| Crystal | Space group | Case | experiment | Functional | Remark | Result |
|---|---|---|---|---|---|---|
| Ca2MgAuN | P4/mmm | - | - | optB86b-vdW | - | density of electronic states g(E) within roughly 0.2 eV on either side of the Fermi level 0.542 states/eV per atom |
| IrCu4 | Immm | on the lattice of IrNi4 | - | TASK | - | density of electronic states g(E) within roughly 0.2 eV on either side of the Fermi level 0.592 states/eV per atom |
| Ba2ScTaO6 | P4/mmm | - | Ba2ScTaO6 (Fm-3m): band gap = 4.66 eV (powder, diffuse reflectance) | PBE0 | - | theoretical direct gap E_g,dir 3.268 eV |
| ZnSnGeO5 | C2/c | - | - | SevenNet-l3i5 (machine-learned potential) | - | ΔE_f -1.57 eV/atom |
| Ce2Ir3PdSi4 | P-4m2 | external pressure of 5 GPa | - | HSE06 | - | magnetic moment 0.20 Bohr magnetons per atom |
| SiH3Cl | Cmc21 | - | - | HSE06+D3 | doubtful | orientationally averaged effective hole mass (harmonic average) 1.790 m_e |
| K3NaNb4O12 | Im-3m | -3.6% biaxial strain in the (111) plane, other dimensions held | - | r2SCAN | - | strain energy 52.05 meV per atom; average in-plane stress (σ_xx + σ_yy)/2 (tensile > 0) -19.32 GPa |
| HfVO4 | C2/m | - | - | mBEEF | - | magnetic moment 0.17 Bohr magnetons per atom |
| PbMnWO6 | P312 | - | - | r2SCAN | - | magnetic moment 0.33 Bohr magnetons per atom |
| YTiPd6 | Pmm2 | in the YTiAu6 lattice | - | r2SCAN | - | theoretical bandgap 0.00 eV |
| SrMg6Zn4 | P-6m2 | - | - | MACE-MPA-0 (machine-learned potential) | - | softest optical mode frequency at q = 0 (negative if unstable) 68.29 1/cm |
| C8H6O2 | P21/c | - | - | SCC-DFTB+LJ (tight binding) | - | theoretical direct gap E_g,dir 3.606 eV |
| In5BP2As4 | P4mm | - | - | PBEsol | - | volume 21.0 Å^3/atom |
| NbSn2S3Se3 | R3 | at 6 GPa | - | LDA | - | theoretical bandgap 0.00 eV |
| AgCu8 | C2/m | - | - | PET-OMat-S (machine-learned potential) | - | softest optical mode frequency at q = 0 (negative if unstable) 108.6 1/cm |
| UMo4Al8 | I4/mmm | - | - | PBEsol | - | magnetic moment 0.11 Bohr magnetons per atom |
| ZnGaAlS4 | I-4 | external pressure of 1 GPa | - | PBEsol | - | volume 20.0 Å^3/atom |
| Zr4RuSi4 | C2/m | [010]–[001] shear strain: +2.4% | - | AM05 | - | theoretical bandgap 0.00 eV |
| LaPtAlGe | Cmcm | - | - | r2SCAN | - | volume 21.1 Å^3/atom |
| UAg2Ge2 | I4/mmm | - | - | SevenNet-0 (machine-learned potential) | - | softest optical mode frequency at q = 0 (negative if unstable) 58.15 1/cm |
| Ba2ZnP2 | Cmc21 | - | - | WC | doubtful: the gap is so narrow that the bands may be crossed or inverted | theoretical direct gap E_g,dir 0.425 eV |
| GaAlNBi | Pmn21 | - | - | HSE06+D3(BJ) | - | theoretical bandgap 0.00 eV |
| CsScS2 | P63/mmc | in the CsTmS2 lattice | - | PBEsol | - | average nearest-neighbor distance ⟨d_NN⟩ 2.876 Å; mean Sc-site bond distance (CN = 6) 2.673 Å |
| Mn3Sn | Fm-3m | - | Mn3Sn (P63/mmc): ordered moment = 2.54 μB (single crystal, for Mn, single-crystal neutron diffraction at 300 K) | AM05 | not the ground state | density of electronic states g(E) within roughly 0.2 eV on either side of the Fermi level 1.345 states/eV per atom; average electron speed at the Fermi level 2.339 10⁵ m/s; spin polarisation in the vicinity of the Fermi level -54.51 %; maximum site-projected spin moment 3.234 μ_B |
| In4GaP4As | R3m | - | - | LDA | doubtful: it includes the strain energy of another functional's geometry | ΔE_f -0.22 eV/atom |
| Cs5AgAs2 | R-3m | - | - | r2SCAN | - | softest optical mode frequency at q = 0 (negative if unstable) 28.37 1/cm |
| TiMoMn4 | F-43m | (001) biaxial strain, ε = -0.8% | - | r2SCAN | doubtful: the average over energy may be far from the value at the Fermi level itself, and can even change the other way | density of electronic states g(E) within roughly 0.2 eV on either side of the Fermi level 1.439 states/eV per atom |
| Ir3Fe3Pd | Cmcm | - | - | MACE-MPA-0 (machine-learned potential) | - | ΔE_f 0.03 eV/atom |
| Zr2Fe2Cu | C2/c | - | - | PET-OMat-S (machine-learned potential) | - | softest optical mode frequency at q = 0 (negative if unstable) 85.83 1/cm |
| C18H10S2 | P21/c | - | - | HSE06+D3(BJ) | - | softest optical mode frequency at q = 0 (negative if unstable) 49.24 1/cm |
| Ag2CuIn4 | C2/m | at 2 GPa | - | r2SCAN | - | density of electronic states g(E) within roughly 0.2 eV on either side of the Fermi level 0.347 states/eV per atom |
| LaHfNO2 | Pmma | external pressure of 5 GPa | - | r2SCAN | - | cell parameter a 5.873 Å; lattice parameter b 3.941 Å; c-axis length 5.897 Å; crystallographic density D_x 8.843 g/cm³; average nearest-neighbor distance ⟨d_NN⟩ 2.134 Å; shortest N–neighbor distance in the first coordination shell 2.037 Å |